Calculated properties

Formula & Symmetry & Functional & Cell volume per atom [Å^3/atom] & measured \\
\hline
LiAgThSe3 & Cmcm & r2SCAN+rVV10 & 25.1 & - \\
Li3PmTb2Se6 & C2/m & r²SCAN & 23.8 & - \\
CuScOSe & P4/nmm & r²SCAN & 14.7 & - \\
Sr2RuIrO6 & R-3 & r²SCAN & 12.2 & - \\
Y3NiAl3Sn2 & P-62m & r²SCAN & 21.5 & - \\
ThI2Br2 & C2/m & r2SCAN+rVV10 & 39.5 & - \\
La6Ir3Sn & P21/m & r²SCAN & 30.6 & - \\
Ba2Mg3Zn4 & Cmce & r²SCAN & 25.8 & - \\
Ba4Pd2PtO10 & P21/c & r²SCAN & 15.3 & - \\
CsAuTe3 & C2/c & r2SCAN+rVV10 & 37.5 & - \\
Ir2AgSn4 & R-3m & r²SCAN & 21.5 & - \\
SrMgBiI & R-3m & r2SCAN+rVV10 & 36.8 & - \\
C7H10F6O3 & P21 & r2SCAN+rVV10 & 9.0 & - \\
ZnBeF4 & I-4 & r²SCAN & 16.1 & - \\
maricite NaFePO4 & - & r2SCAN+U & 11.6 & volume = 11.12 Å³/atom (diffraction) \\
LaY7 & Fm-3m & r²SCAN & 34.0 & - \\
Am2BN2I & P21/m & r²SCAN & 22.5 & - \\
Ac3Al5SnO14 & P321 & r²SCAN & 13.4 & - \\
YRuGa5 & P4/mmm & r²SCAN & 18.0 & - \\
PaNbO5 & P2221 & r²SCAN & 14.4 & - \\
Cu3Au4 & I4/mmm & r²SCAN & 15.0 & - \\
C6H6N2S & P21/c & r2SCAN+rVV10 & 10.3 & volume = 11.11 Å³/atom (293 K, diffraction) \\
Sc3Sn7 & Cmmm & r²SCAN & 23.7 & - \\
CsK2VF6 & P21/c & r2SCAN+U & 18.4 & - \\